First-principles data

Task: estimate the r²SCAN result for monoclinic AmTi$_{2}$O$_{6}$ (space group C2/m, #12).
Answer: average Bader charge of Am 2.45 e, average Bader charge of Ti 2.35 e and average Bader charge of O -1.19 e

Task: estimate the r²SCAN result for hexagonal NdCdGa (space group P-62m, #189).
Answer: real permittivity ε′ at 633 nm 7.5 and ε$_{2}$ at 633 nm 27

Measurements on FeCr2Te4 (C2/m) find a Debye temperature of 199 K (single crystal, calorimetric, T^3 term of the heat capacity).
Q: What does r²SCAN give for monoclinic FeCr$_{2}$Te$_{4}$ (space group C2/m, #12) (remark: metallic, and in good metals electrons carry most of the heat)?
A: The bulk/shear modulus ratio is 1.68, the longitudinal wave velocity is 3.63 km/s, the shear sound velocity is 2.09 km/s, the average acoustic velocity is 2.32 km/s, the θ$_{Debye}$ is 238 K and the minimum lattice contribution to the thermal conductivity is 0.52 W/m-K.

Task: estimate the r2SCAN+U result for triclinic AgV$_{2}$(P$_{2}$O$_{7}$)$_{2}$ (space group P-1, #2).
Answer: elastic tensor component C$_{11}$ 162 GPa, elastic tensor component C$_{12}$ 54.6 GPa, elastic tensor component C$_{13}$ 48.9 GPa, elastic tensor component C$_{22}$ 167 GPa, elastic tensor component C$_{23}$ 78.9 GPa and elastic tensor component C$_{33}$ 110 GPa

Q: What does r²SCAN give for monoclinic Mo$_{2}$Mn$_{4}$Ga$_{3}$C$_{3}$ (space group C2/c, #15)?
A: The per-atom electron population of the occupied Mo(4d) states is 5.2, the DOS-weighted average of E − E$_{F}$ over occupied Mo 4d states is -3.58 eV, the per-atom electron population of the occupied Mn(3d) states is 5.5, the DOS-weighted average of E − E$_{F}$ over occupied Mn 3d states is -3.02 eV, the per-atom electron population of the occupied Ga(4s) states is 1.2 and the DOS-weighted average of E − E$_{F}$ over occupied Ga 4s states is -6.82 eV.

Task: estimate the r²SCAN result for BaMg2InGe (space group I4mm).
Answer: hyperbolic bandwidth 0.40 eV and ⟨ε$_{2}$^inter⟩ (800–2500 nm) 16

Q: What does r²SCAN give for orthorhombic Ca$_{4}$RhCu$_{3}$ (space group Pmm2, #25)?
A: The resistivity × MFP, worst axis is 31.6 ×10⁻¹⁶ Ω m².

Task: estimate the r²SCAN result for monoclinic IrPd$_{2}$Bi$_{4}$ (space group C2/m, #12).
Answer: reflectivity (450 nm) 56 %, reflectivity (550 nm) 61 %, reflectivity (633 nm) 64 % and reflectivity (650 nm) 64 %

Q: What does r2SCAN+U give for NaCoMnCl6 (space group C2/c)?
A: The onset of opposite-spin states below the top of the valence band is 0.27 eV and the onset of opposite-spin states above the bottom of the conduction band is 2.29 eV.

Q: What does r2SCAN+rVV10 shifted to the HSE06 gap give for monoclinic C$_{4}$H$_{10}$N$_{4}$O$_{6}$ (space group P2$_{1}$/c, #14)?
A: The long-wavelength refractive index is 1.61, the electronic dielectric constant is 2.59, the refractive index at a wavelength of 589 nm is 1.63, the long-wavelength refractive-index anisotropy is 0.260, the birefringence (λ = 589 nm) is 0.271 and the Abbe number (ν$_{d}$) is 48.

Task: estimate the r2SCAN+rVV10 result for orthorhombic Y$_{4}$RuSe$_{2}$ (space group Cmcm, #63).
Answer: ruthenium electric field gradient (V$_{zz}$) -11.6 ×10²¹ V/m², asymmetry parameter of the electric field gradient at Ru 0.02, abs(C$_{Q}$) for Ru 129 MHz, highest NQR transition frequency for Ru 38.6 MHz, selenium electric field gradient (V$_{zz}$) 1.67 ×10²¹ V/m² and asymmetry parameter of the electric field gradient at Se 0.75

When KMgCl3(H2O)6 (orthorhombic, Pnna) is measured, the formation enthalpy is -2945 kJ/mol.
Task: estimate the r²SCAN result for monoclinic KMgCl$_{3}$·6H$_{2}$O (space group C2/c, #15).
Answer: formation energy from the elements -1.33 eV atom⁻¹

Q: What does r2SCAN+SOC give for monoclinic C$_{6}$H$_{3}$Ag$_{2}$ClO$_{4}$S (space group P2$_{1}$/c, #14)?
A: The spin splitting of the valence band is 0.00 meV, the valence-band spin-splitting strength α$_{v}$ is 0.00 eV Å, the conduction-band spin splitting is 0.00 meV and the spin-splitting coefficient α$_{CB}$ is 0.00 eV Å.

Task: estimate the r²SCAN result for tetragonal TlCuFeSe$_{2}$ (space group I-4m2, #119).
Answer: energy offset ΔE to the next same-spin valence band 1.08 eV

Task: estimate the r2SCAN+rVV10 result for C22H18CuN2O18Yb2 (space group P-1).
Answer: onset of opposite-spin states below the top of the valence band 0.34 eV and onset of opposite-spin states above the bottom of the conduction band 1.58 eV

Task: estimate the r²SCAN result for orthorhombic Fe$_{2}$IrB (space group Cmcm, #63).
Answer: ratio of absorption cross-section to particle volume for a small sphere suspended in water at wavelengths of 400 to 700 nm 14 μm²/μm³ and ratio of absorption cross-section to particle volume for a small sphere suspended in water at wavelengths of 700 to 1350 nm 4.3 μm²/μm³